Crystal & Space group & experiment & Functional & V/N [Å3/atom] \\
\hline
AlB2-type VB2 & P6/mmm & volume = 7.82 Å³/atom (diffraction) & DFT (PBE) & 7.8 \\